GGA-PBEsol run on tetragonal CrWVO₆ in #113, +2.4% biaxial strain parallel to (001), zero out-of-plane strain finished: mean distance to the nearest neighbour = 1.960 Å, shortest distance from W to its first shell of neighbours = 1.933 Å, longest distance from W to its first shell of neighbours = 1.987 Å
RPBE run on Li3Ag3PAs in P3m1 finished: density of states within about 0.2 eV of the Fermi level = 0.035 states/eV per atom
PET-OMat-S (machine-learned potential) run on orthorhombic MnAg₃ in #65 (remark: not the ground state) finished: formation energy = 0.17 eV/atom
LAK run on monoclinic ordered Ge₀.₁Si₀.₉ in #8, -2% strain applied along the [010] axis finished: electron effective mass = 0.28 m_e
r²SCAN run on GaS, nanosheet, biaxially strained in plane by +1.2% finished: energy relative to the unstrained cell = 2.659 meV/atom, mean in-plane stress, positive in tension = 1.343 N/m
WC run on orthorhombic Ru₃IrO₈ in #65, +2% (010) biaxial strain finished: density of states within about 0.4 eV of the Fermi level = 0.568 states/eV per atom
r²SCAN run on orthorhombic Na₄Mg₂SeS₃ in #25 finished: energy relative to the Fmm2 order = 0.749 meV/atom
GGA-PBE run on rhombohedral Li₂TaNbO₆ in #146, +1% (0001) biaxial strain finished: volume = 11.0 Å³/atom
rev-vdW-DF2 run on monoclinic ordered GeS₀.₂₅Se₀.₇₅ in #6, at a pressure of 1 GPa finished: electron effective mass = 0.22 m_e
GGA-PBE run on tetragonal TaZr₂P₃ in #139 finished: theoretical band gap = 0.00 eV
GGA-PBE run on InGaSeTe₂, nanosheet, using the InSbSeTe₂ cell parameters finished: mean distance to the nearest neighbour = 2.612 Å, height between the outermost atoms = 7.596 Å, mean distance from the Ga site to its 6 nearest neighbours = 3.404 Å
GGA-PBE run on tetragonal GeWO₅ in #107, at a pressure of 8 GPa finished: volume = 15.6 Å³/atom
PET-OMat-S (machine-learned potential) run on rhombohedral TiNbCo₄ in #166 (remark: without LO-TO splitting) finished: highest zone-center phonon = 359 cm-1
GGA-PBE run on orthorhombic ordered Nb₀.₂₅Ta₀.₇₅O₂ in #71, using the NbV₃O₈ cell parameters finished: density of states within about 0.4 eV of the Fermi level = 0.457 states/eV per atom
SevenNet-l3i5 (machine-learned potential) run on cubic Pb₃SiO in #221 finished: volume = 26.0 Å³/atom
PET-OMat-S (machine-learned potential) run on MoSSe, sheet, +1% biaxial strain in its plane (remark: without LO-TO splitting) finished: highest zone-center phonon = 427 cm-1
LDA run on rhombohedral PbSn in #166, +3% biaxial strain parallel to (101̄0), zero out-of-plane strain finished: lowest optical phonon at the zone centre (negative if imaginary) = 29.18 cm⁻¹
PET-OMat-S (machine-learned potential) run on orthorhombic Ni₂Si in #62, +1% strain applied along the [100] axis finished: energy relative to the unstrained cell = 0.387 meV/atom, uniaxial stress, positive in tension = 1.125 GPa
GLLB-SC run on cubic K₃PBr₆ in #225, at a pressure of 1 GPa finished: theoretical band gap = 4.02 eV
WC run on hexagonal Ba₂Cu₂CS in #187 (remark: doubtful: it includes the strain energy of another functional's geometry) finished: formation energy = -0.18 eV/atom
GGA-PBE run on tetragonal MnFe₂BGe in #140 finished: largest spin moment on one atom = 2.660 μB
GGA-PBEsol run on trigonal ordered W₀.₅Mo₀.₅N in #164 finished: elastic Debye temperature = 677.8 K
HSEsol run on orthorhombic LiGe₂N₃ in #36, using the LiSi₂N₃ cell parameters finished: theoretical band gap = 4.97 eV [measured: unstrained LiGe2N3 (Cmc21): band gap = 4.16 eV]
SevenNet-0+D3(BJ) (machine-learned potential) run on cubic ordered Hf₀.₂₅Zr₀.₇₅S₂ in #215 finished: shear modulus (Hill average) = 16.43 GPa, Young's modulus (Hill average) = 47.21 GPa, Poisson's ratio (Hill average) = 0.437, longitudinal speed of sound in a polycrystal = 5.490 km/s, transverse speed of sound in a polycrystal = 1.836 km/s, elastic Debye temperature = 228.6 K